DFT-PBEsol predicts that In4As3P in Pm-3m has a volume of 22.0 A^3/atom.

DFT-PBEsol predicts that cubic BeCd$_{3}$Se$_{4}$ in No. 215 has a volume of 24.8 A^3/atom.

DFT (r2SCAN) gives TaAs2 in P-1 a volume of 18.1 A^3/atom.

rVV10 gives gamma-GeTe in No. 62 (under biaxial strain of +3% in the (001) plane) a volume of 30.4 A^3/atom. When unstrained GeTe (Fm-3m) is measured, the volume is 27.27 Å³/atom (diffraction).

DFT (r2SCAN) gives HfZrGe2O8 in I-4m2 a volume of 11.7 A^3/atom.

PET-OMAD-S (machine-learned potential) gives Ga3AlSb3As in Cm a volume of 27.2 A^3/atom.

DFT-PBEsol gives monoclinic Ga$_{2}$Al$_{2}$PSb$_{2}$As in No. 5 a volume of 24.9 A^3/atom.

DFT-PBEsol predicts that cubic Ta$_{3}$VPt$_{4}$Al$_{4}$ in No. 215 has a volume of 17.7 A^3/atom.

DFT (LDA) predicts that Ta2NbIrNi2 in I4mm has a volume of 14.3 A^3/atom.

DFT-PBEsol gives tetragonal SrCaO$_{2}$ in No. 123 (at p = 2 GPa) a volume of 15.1 A^3/atom.

r²SCAN+rVV10 gives tetragonal Ta$_{5}$Cr in No. 123 a volume of 16.8 A^3/atom.

DFT-PBEsol gives hexagonal CoSn in No. 194 a volume of 16.4 A^3/atom.

hybrid DFT (HSE06) gives cubic Gd$_{3}$ScO in No. 221 (under biaxial strain of -1.2% in the (001) plane) (remark: not the ground state) a volume of 24.5 A^3/atom.

EAM (force field) gives orthorhombic PtAgCu$_{2}$ in No. 65 (remark: doubtful: it relaxed to a cell whose proportions differ from the given one's by over 8%) a volume of 13.5 A^3/atom.

HSEsol predicts that monoclinic Be$_{2}$ZnCdS$_{4}$ in No. 7 has a volume of 17.5 A^3/atom.

EAM (force field) predicts that orthorhombic Fe$_{2}$Pd$_{4}$CuPt in No. 65 (at p = 4 GPa) has a volume of 13.3 A^3/atom.

hybrid DFT (HSE06) gives cubic MgCu$_{2}$Sn in No. 225 a volume of 16.2 A^3/atom.

hybrid DFT (HSE06) gives tetragonal Sr$_{2}$MnSeO$_{6}$ in No. 87 (remark: not the ground state) a volume of 11.7 A^3/atom.

WC gives trigonal Mg$_{2}$Y$_{2}$LuIn in No. 164 a volume of 25.4 A^3/atom.

PET-OMAD-S (machine-learned potential) predicts that hexagonal BaCu in No. 194 has a volume of 33.9 A^3/atom.

BEEF-vdW predicts that monoclinic PbCdSn$_{2}$Se$_{4}$ in No. 10 has a volume of 28.3 A^3/atom.

optB86b-vdW gives CaPdAg4 in F-43m a volume of 19.0 A^3/atom.

DFT (r2SCAN) gives tetragonal Zn$_{4}$GeSe$_{5}$ in No. 79 a volume of 20.6 A^3/atom.

SCAN+rVV10 gives cubic HfVF$_{6}$ in No. 225 a volume of 16.4 A^3/atom. Measurements on HfVF6 (Fm-3m) find a volume of 16.25 Å³/atom (diffraction).

DFT (r2SCAN) gives hexagonal Co$_{3}$N in No. 187 a volume of 9.3 A^3/atom.

DFT (r2SCAN) predicts that rhombohedral MgLa$_{2}$ZrO$_{6}$ in No. 148 has a volume of 13.2 A^3/atom.

DFT (LDA) gives rhombohedral RbAu$_{3}$Ge in No. 160 a volume of 23.2 A^3/atom.

DFT (r2SCAN) gives Ta3SnPb2Se6 in P-62m a volume of 24.4 A^3/atom.

DFT-PBEsol predicts that rhombohedral In$_{2}$CO in No. 166 has a volume of 14.7 A^3/atom.

DFT (LDA) gives tetragonal Cs$_{2}$TaOBr$_{4}$Cl in No. 107 a volume of 29.0 A^3/atom.

Tersoff (force field) gives rhombohedral GeSi$_{3}$ in No. 160 (under biaxial strain of +0.8% in the (0001) plane) a volume of 20.9 A^3/atom.

PET-OMat-S (machine-learned potential) gives Mg3Zn3Y4Mn2 in I4/mmm a volume of 21.7 A^3/atom.